GGA-PBEsol gives tetragonal CdHgTe2 (P4/mmm, No. 123) a second-order elastic constant C13 of 31.88 GPa, a second-order elastic constant C33 of 115.0 GPa, a second-order elastic constant C44 of 16.27 GPa, a ν (Hill average) of 0.322, a speed of sound (longitudinal, polycrystalline) of 3.198 km s⁻¹ and a v_t (polycrystal) of 1.638 km s⁻¹.
PBEsol+DMFT predicts that Co3BSn (Pm-3m) has a largest screened d-shell local moment in the paramagnetic phase of 0.225 μB, a max. d-shell μ_inst of 1.400 μB and a quasiparticle mass enhancement of 1.586.
TM predicts that hexagonal FeTiAs (P-62m, No. 189) (remark: doubtful) has a volume of 14.4 A^3/atom.
r²SCAN predicts that orthorhombic Al5N3PAs (Imm2, No. 44) has a volume of 14.0 A^3/atom.
PET-OMat-S (machine-learned potential) gives monoclinic AuAgS4 (P2/c, No. 13) (+1% (001) biaxial strain) a volume of 22.0 A^3/atom.
r²SCAN gives ZrNi3Si2 (C2/m) a formation enthalpy of -0.77 eV per atom.
LDA predicts that orthorhombic Sc7Ni2Te2 (Imm2, No. 44) (+3% [100] uniaxial strain) has an electronic density of states near the Fermi level (within about 0.4 eV) of 1.026 states/eV per atom.
TM gives V8Al (Immm) a volume of 13.5 A^3/atom.
HSE06+D3 predicts that HT-cuprous cyanide (R3m, No. 160) (at the lattice parameters of AgCN) (remark: doubtful: it relaxed to a cell whose proportions differ from the given one's by over 8%) has a second-order elastic constant C13 of -6.32 GPa, a second-order elastic constant C33 of 126.3 GPa, a second-order elastic constant C44 of 12.09 GPa and a ν (Hill average) of 0.072.
r²SCAN gives La2Nb2C3 (C2/m) a volume of 17.7 A^3/atom.
r²SCAN predicts that tetragonal MgHF (P4/nmm, No. 129) has a theoretical density of 2.605 g cm⁻³, an average nearest-neighbor distance ⟨d_NN⟩ of 2.090 Å, a length of lattice vector a of 3.437 Å, a cell length c of 4.781 Å and an average nearest-neighbor distance at the 8-coordinate Mg site of 2.093 Å.
LDA predicts that rhombohedral KRuO3 (R-3, No. 148) (remark: doubtful: it includes the strain energy of another functional's geometry) has a formation enthalpy of -1.62 eV per atom.
HSE gives triclinic MgSiAsP (P1, No. 1) (P1 configuration, 58% heteroatomic pairs) a calculated energy gap of 1.86 eV.
Measurements on PbTe (Fm-3m) find a volume of 33.73 Å³/atom (diffraction). SCAN+rVV10 predicts that PbTe (I4/mmm) has a volume of 35.7 A^3/atom.
GGA-PBEsol predicts that Ca2ScAgS4 (P2/m) has a calculated energy gap of 0.33 eV.
r²SCAN gives tetragonal Hf3ZrFe4 (P4/mmm, No. 123) (strained +1.12% in shear between [110] and [001]) a calculated energy gap of 0.00 eV.
GGA-PBEsol predicts that orthorhombic Ru3Ni (Imm2, No. 44) has an electronic density of states near the Fermi level (within about 0.2 eV) of 1.073 states/eV per atom, an average Fermi velocity of 3.354 10⁵ m/s, a shear modulus (VRH average) of 148.1 GPa, a VRH-averaged elastic modulus E of 384.0 GPa, a ν (Hill average) of 0.296 and a speed of sound (longitudinal, polycrystalline) of 6.575 km s⁻¹.
r²SCAN predicts that tetragonal Hf8NiAu3 (P4/mmm, No. 123) has a calculated energy gap of 0.00 eV.
LDA gives L12 FePt3 (+0.8% (001) biaxial strain) (remark: not the ground state) an average in-plane stress (tensile positive) of 2.517 GPa.
In the lab, CO2 (alpha-CO2 (cubic), Pa-3) shows a highest zone-centre phonon of 2344 cm⁻¹ (film, 65 K, infrared transmission spectroscopy). PET-MAD-S 1.6+D3(BJ) (machine-learned potential) gives tetragonal carbon dioxide (P4_2/mnm, No. 136) (P = 1 GPa) (remark: without LO-TO splitting) a top zone-centre optical mode of 2285 cm^-1.
r²SCAN gives rhombohedral TiScBr6 (R-3, No. 148) an electron spin polarization in an energy window around E_F of 100 % and a maximum site-projected spin moment of 0.932 μB.
rVV10 gives monoclinic C2Cl3N (P2_1/c, No. 14) (P = 1.5 GPa) a volume of 18.2 A^3/atom.
r²SCAN predicts that Rb2MoOCl5 (I4mm) has a volume of 27.3 A^3/atom.
SevenNet-0+D3(BJ) (machine-learned potential) gives Cs2CdSe2 (Ibam) a lowest optical phonon frequency at Γ (imaginary shown as negative) of 34.17 cm^-1.
PET-OMat-S+D3(BJ) (machine-learned potential) predicts that rhombohedral MgCd4SeTe4 (R3m, No. 160) has a shear modulus (VRH average) of 11.80 GPa, a VRH-averaged elastic modulus E of 32.30 GPa, a second-order elastic constant C11 of 61.64 GPa, a second-order elastic constant C12 of 33.64 GPa, a second-order elastic constant C13 of 28.78 GPa and a second-order elastic constant C33 of 65.07 GPa.
GGA-PBEsol gives monoclinic In3Ga2P2As3 (Cm, No. 8) a volume of 24.7 A^3/atom.
HSE06+D3 gives triclinic C6H16O14 (P-1, No. 2) (P = 1 GPa) a calculated energy gap of 6.94 eV.
r²SCAN predicts that Nb7Ni (Im-3m) has a bulk modulus K of 178 GPa.
When unstrained AgF2 (orthorhombic, Pbca) is measured, the density is 5.942 g/cm³. r2SCAN+D3(BJ) gives AgF2 (Cmce) (+1% biaxial strain in the (010) plane) a length of lattice vector a of 5.739 Å, a lattice parameter b of 5.574 Å, a cell length c of 5.245 Å, a theoretical density of 5.774 g cm⁻³, an average nearest-neighbor distance ⟨d_NN⟩ of 2.086 Å and a shortest Ag nearest-neighbour distance of 2.086 Å.
In the lab, MgGeP2 (sphalerite, F-43m) at ambient pressure shows a density of 2.92 g/cm³ (298 K, X-ray). HSE predicts that MgGeP2 (I-42d) (at 4.5 GPa) has a length of lattice vector a of 5.673 Å, a cell length c of 10.32 Å, a theoretical density of 3.176 g cm⁻³, an average nearest-neighbor distance ⟨d_NN⟩ of 2.340 Å, a shortest P nearest-neighbour distance of 2.291 Å and a longest P–neighbour distance in the first coordination sphere of 2.486 Å.
GGA-PBEsol predicts that triclinic Ba8Cu3Pd3Zn2 (P1, No. 1) has a volume of 30.8 A^3/atom.
LDA gives Ti3SiB (Cmcm) an electronic density of states near the Fermi level (within about 0.2 eV) of 0.744 states/eV per atom.